Simulation summary

Crystal  Space group  System  Theory  Remark  Result  measured
Ca3Rh  Pnma, No. 62  (0 1 0) surface plane, 9.3 Å film  PBEsol  -  work function 2.69 eV  -
Cs2HgBr  Cmcm, No. 63  -  OFR2  -  density of states within about 0.2 eV of the Fermi level 0.494 states/eV per atom  -
Rb2NaBi  Cmcm, No. 63  -  HSEsol  -  theoretical band gap 0.31 eV  -
CdGeO3  C2/c  (001) surface, 7.9 Å film  LDA  -  ionization potential 6.79 eV  -
wolframite-type MgMoO4  -  tellurium substitutional on molybdenum, 12.5% Te  LDA  -  theoretical widest gap near the Fermi level 2.665 eV; theoretical gap between filled and empty levels 2.665 eV  undoped MgMoO4 (C2/m): band gap = 4.97 eV (single crystal, optical absorption edge)
Ta5Si3N  P63/mcm, No. 193  neutral silicon vacancy, 36-atom cell, from the pure elements  r²SCAN+SOC  doubtful: it includes the strain energy of another functional's geometry  formation energy 2.70 eV  -
Ag2H2F5  Immm, No. 71  (0 1 0) surface plane, 9.6 Å film  HSE03  -  density of states within about 0.2 eV of the Fermi level 0.340 states/eV per atom  -
La4RhPd  P4/mcc, No. 124  neutral interstitial oxygen atom, 24-atom cell, from the pure elements  N12  doubtful: it includes the strain energy of another functional's geometry  formation energy -4.81 eV  -
EuFe4Sb12  Im-3  Cr substituting for Fe, 1 in 8  PBEsol  not the ground state  largest spin moment on one atom 6.827 μB  -
KMnSb  P4/nmm, No. 129  (1 0 0) surface plane, 6.8 Å film  PBEsol  not the ground state  density of states within about 0.2 eV of the Fermi level 0.581 states/eV per atom; spin polarisation near the Fermi level 64.21 %; largest spin moment on one atom 2.977 μB  -
AgBC4N4  P-43m, No. 215  lutetium substitutional on silver, 1 in 4  HSE06  -  theoretical widest gap near the Fermi level 4.587 eV; theoretical gap between filled and empty levels 0.694 eV; net spin moment of the cell 2 μB  -
BaLa5Sb6  C2/m  -  r2SCAN  -  volume 36.6 Å³ per atom  -